Calculated properties

Q: What does DFT (PBEsol) give for Li2PbGeS3Se in Cm ((010) plane strained biaxially by -1%) (remark: without LO-TO splitting)?
A: The highest zone-center phonon is 394 cm-1.

Task: estimate the DFT (PBEsol) result for NaMg2AlTe4 in I-42m (remark: without LO-TO splitting).
Answer: highest zone-center phonon 310 cm-1

Q: What does DFT (r2SCAN) give for ScInN2 in I41/amd (external pressure of 7.5 GPa) (remark: without LO-TO splitting)?
A: The highest zone-center phonon is 547 cm-1.

Task: estimate the PET-OMat-S (machine-learned potential) result for ZrTiTa4Mo6 in C2/m (external pressure of 5 GPa) (remark: without LO-TO splitting).
Answer: highest zone-center phonon 254 cm-1

Task: estimate the DFT (r2SCAN) result for Ag2ZnSiSe2S2 in C2 (remark: without LO-TO splitting).
Answer: highest zone-center phonon 486 cm-1

Q: What does SevenNet-l3i5 (machine-learned potential) give for CaSb2S3O in Cm (remark: without LO-TO splitting)?
A: The highest zone-center phonon is 543 cm-1.

Task: estimate the hybrid DFT (HSE06) result for gallium monoarsenide in I4mm (remark: without LO-TO splitting).
Answer: highest zone-center phonon 238 cm-1
Measurements on GaAs (F-43m) find a highest zone-centre phonon of 269.1 cm⁻¹ (polycrystal, 295 K, micro-Raman).

Task: estimate the PET-OMat-S (machine-learned potential) result for InAuAs2 in P2/m (remark: without LO-TO splitting).
Answer: highest zone-center phonon 220 cm-1